Calculated properties

Hg3Te2Cl2 in I213, As substituting for Te, 1 in 8 | r2SCAN+D4 | theoretical max. energy gap near EF 0.984 eV | theoretical energy separation between the highest filled and lowest empty states 0.635 eV [experimental value: undoped Hg3Te2Cl2 (I213): band gap 2.6 eV]
As2In7P2Sb3 in R3m, no. 160, Ga incorporated on the In sublattice (Ga(In)) (site 6 of 7), Ga doping level: 3.57% | HISS | theoretical energy separation between the highest filled and lowest empty states 0.179 eV
SiZnZr2 (010) surface in Amm2, no. 38, 9.5 Å slab | LDA | N(E) within ~0.2 eV of EF 0.901 states/eV per atom
As2CuLu (100) surface in P4/nmm, no. 129, 3.8 Å slab | r2SCAN+SOC (remark: doubtful) | N(E) within ~0.2 eV of EF 0.141 states/eV per atom
CoPdZr4 in P4/mcc, no. 124 | SG4 | N(E) within ~0.4 eV of EF 1.182 states/eV per atom
PtPd2Al in Fmmm, neutral Pt-on-Al antisite, 32-atom cell | HISS | N(E) within ~0.4 eV of EF 0.439 states/eV per atom
CaLaPd2As2 in P-3m1, (11-20) surface, 6.4 Å film | r²SCAN | N(E) within ~0.2 eV of EF 0.765 states/eV per atom
TiIrPt2 in P4/mmm, Ni substituting for Pt, 1 in 16 | r²SCAN | N(E) within ~0.4 eV of EF 0.502 states/eV per atom